First-principles data

WSSe [P6̄m2] by rVV10 -> calculated band-gap energy 0.71 eV [experiment: WSSe (P3m1): optical gap 1.89 eV (film, 1 layer, 4 K, reflectance contrast and photoluminescence)]